Compound; Space group; System; Theory; Remark; Theoretical VBM–CBM gap [eV]; expt.
H₂InIBr₄; P1, #1; -; r2SCAN+D4; -; 2.8; -
ZnTiF₆; Fm3̄m, #225; +1.5% (001) biaxial strain; HSE06; -; 6.7; -
HfSnS4; Pnc2; -; HSE06; -; 0.8; -
ordered Mg₀.₂Cd₀.₈Se; I4̄, #82; -; PBEsol+D3(BJ); -; 0.8; -
ordered Ba₀.₅Sr₀.₅SnN₂; I4̄, #82; uniaxial strain ε = -0.5% along [110]; r2SCAN+rVV10; -; 1.7; -
Be₂CdZn₂S₅; R3m, #160; +1% (112̄0) biaxial strain; HSE06; -; 3.1; -
La₂AgCu; P4/mmm, #123; -; PBEsol; -; 0.0; -
Zr₂MoCu; P4/mmm, #123; at the lattice parameters of Zr₂MoAu; HSE06; -; 0.0; -
KNa₂BN₂; I4/mmm, #139; -; HSE06; -; 3.1; -
Ba₂IrO₄; I4/mmm, #139; +0.5% (110) biaxial strain; PBEsol; -; 0.0; Ba2IrO4 (I4/mmm): band gap 0.11 eV (film, 295 K, optical absorption edge)
CsRb₂Ir₃S₆; Cm, #8; -; HSE06; -; 2.3; -
Sr₂Cu₂InSi; P4mm, #99; at the lattice parameters of Sr₂Ir₂InSi; rev-vdW-DF2; -; 0.0; -
Cd₆SSeTe₄; P3m1, #156; -; LDA; doubtful: the gap is so narrow that the bands may be crossed or inverted; 0.0; -
ordered AlP₀.₅Sb₀.₅; Cm, #8; at the lattice parameters of Ga₂PSb; HSE06; -; 1.4; -
GeScSbSe; P3m1; -; B3PW91; -; 1.3; -
alpha-ThSi2-type LaSi₂; -; -; HISS; -; 0.0; band gap 0 eV (tetragonal, a metal, no gap)